- Zr3GeO8 in Pmmm, #47: DFT-PBEsol cell volume per atom 12.1 Å3/atom; vs lab value: Zr3GeO8 (I-42m): volume = 10.91 Å³/atom (diffraction)
- Pb2ZrHfO6 in P4mm, #99, -0.5% isotropic strain within the (001) plane: DFT-PBE cell volume per atom 14.7 Å3/atom
- NbMo in Cmmm, #65: DFT (r2SCAN) cell volume per atom 16.7 Å3/atom
- InPO4 in P3_121, #152: DFT-PBEsol cell volume per atom 14.0 Å3/atom; vs lab value: InPO4 (Cmcm): volume = 11.75 Å³/atom (diffraction)
- 3C-GeC: DFT-PBEsol cell volume per atom 11.9 Å3/atom
- orthorhombic Sb2Se3 in Pnma, -2.25% biaxial strain in the (100) plane: r²SCAN+D3(BJ) cell volume per atom 27.0 Å3/atom; vs lab value: unstrained Sb2Se3 (Pnma): volume = 27.09 Å³/atom (diffraction)
- YZr2Ni3Al3 in Cm, #8: PET-OMat-S (machine-learned potential) cell volume per atom 16.7 Å3/atom
- AuAlSSe in Pmm2: PET-OMat-S+D3(BJ) (machine-learned potential) cell volume per atom 20.7 Å3/atom